Calculations on 2H-WSe$_2$ (under uniaxial strain of +3% in the [11$\bar{2}$0] direction, other dimensions fixed) with LDA (remark: without LO-TO splitting) yield a highest optical phonon frequency at Γ of 305 cm-1. In the lab, unstrained WSe2 (P63/mmc) shows a highest zone-centre phonon of 310 cm⁻¹ (resonant Raman scattering).
Calculations on Cs$_2$Na$_2$Sb$_2$O$_5$ (space group Cm) (biaxially strained by -1% in the (010) plane) with MACE-MPA-0 (machine-learned potential) yield an E$_{strained}$ − E$_{unstrained}$ of 0.531 meV per atom and a ⟨σ$_∥$⟩ (tension positive) of -0.340 GPa.
Calculations on cubic SrF$_2$ (space group Fm$\bar{3}$m) with PBEsol yield a calculated smallest direct gap of 6.748 eV.
With LDA, we obtain for CdZnSSe (space group P-6m2) a V/N of 25 Å³/atom.
With LAK, we obtain for PbGeO2 (space group P4/nmm) (remark: doubtful: it includes the strain energy of another functional's geometry) a ΔE$_f$ of -1.2 eV per atom.
Calculations on Pb$_2$SeTe (space group R$\bar{3}$m) (pressure: 0.5 GPa) with PBE0@PBE yield a calculated VBM–CBM gap of 1.3 eV. In experiments on PbSe0.5Te0.5 (alloy, Fm-3m) at ambient pressure, the band gap is 0.3 eV (300 K, optical gap).
With PBEsol, we obtain for CoPd (space group R$\bar{3}$m) (biaxially strained by -1.5% in the (10$\bar{1}$0) plane) a total magnetic moment per atom of 1.1 μB per atom. In experiments on unstrained CoPd (Fm-3m), the saturation moment per atom is 1.16 μB (extrapolated to 0 K and infinite field, magnetic induction).
Calculations on Cs$_2$SnPbI$_6$ (space group P4/m) with PBEsol yield an electron effective mass m* of 0.16 mₑ.
With SevenNet-l3i5 (machine-learned potential), we obtain for BaCdN$_2$C$_2$S$_2$Cl$_2$ (space group Pm) a V/N of 26 Å³/atom.
With GW (G0W0@PBE), we obtain for orthorhombic perovskite BaTiO$_3$ (biaxially strained by +2% in the (001) plane) a calculated VBM–CBM gap of 3.7 eV. As measured, unstrained BaTiO3 (perovskite, P4mm) has a band gap of 3.3 eV (approximate).
With PBE, we obtain for CsBaI$_3$ (space group Pm$\bar{3}$m) (remark: without LO-TO splitting) a highest optical phonon frequency at Γ of 114 cm-1.
With SevenNet-l3i5 (machine-learned potential), we obtain for Na$_4$MgTe$_2$Cl$_2$ (space group I4/mmm) (-1.5% strain applied along the [110] axis) a V/N of 26 Å³/atom.
With PBE, we obtain for Ta$_2$WMo$_2$ (space group Fmmm) (+0.8% strain applied along the [001] axis) a density of states within about 0.2 eV of the Fermi energy of 0.554 states/eV per atom.
With SevenNet-l3i5 (machine-learned potential), we obtain for ScInSiGeO$_7$ (space group P1) a V/N of 13 Å³/atom.
Calculations on MnCoNi$_2$ (space group F$\bar{4}$3m) with SevenNet-l3i5 (machine-learned potential) yield a lowest zone-centre optic mode frequency (negative when imaginary) of 161.1 cm-1.
Calculations on Pb2HfTiO6 (space group Pmm2) (-3% biaxial strain in the (001) plane, other dimensions held) with PBE yield a mean nearest-neighbor separation of 2.034 angstrom, a min. O–1NN distance of 1.781 angstrom and a d$_{max}$ from O to its first coordination shell of 2.049 angstrom.
Calculations on Al$_2$GaAs$_3$ (space group I$\bar{4}$m2) (biaxially strained by +1% in the (110) plane) with SevenNet-l3i5 (machine-learned potential) (remark: without LO-TO splitting) yield a highest optical phonon frequency at Γ of 363 cm-1.
Calculations on Pt$_2$PdNiGe$_4$ (space group Pm) with vdW-DF-cx yield a calculated VBM–CBM gap of 0.0 eV.
With PBEsol, we obtain for ZrMoN$_2$ (space group C2/m) (biaxially strained by -1.6% in the (001) plane) a V/N of 11 Å³/atom.
With LDA, we obtain for MgCdZn$_2$O$_4$ (space group P4mm) (remark: doubtful: it includes the strain energy of another functional's geometry) a ΔE$_f$ of -1.4 eV per atom.
With r2SCAN, we obtain for NbTaC$_2$ (space group P4/mmm) a V/N of 11 Å³/atom.
Calculations on HfZr$_3$S$_8$ (space group P1) (under uniaxial strain of -2.4% in the [100] direction, other dimensions fixed) with GFN1-xTB (tight binding) (remark: doubtful) yield an electron effective mass m* of 8.14 mₑ.
With PBE, we obtain for KMgBi (space group P4/nmm) (+2.25% [100]/[001] shear strain) (remark: without LO-TO splitting) a highest optical phonon frequency at Γ of 242 cm-1.
With PET-OMAD-S (machine-learned potential), we obtain for In$_2$CTe (space group R$\bar{3}$m) a V/N of 20 Å³/atom.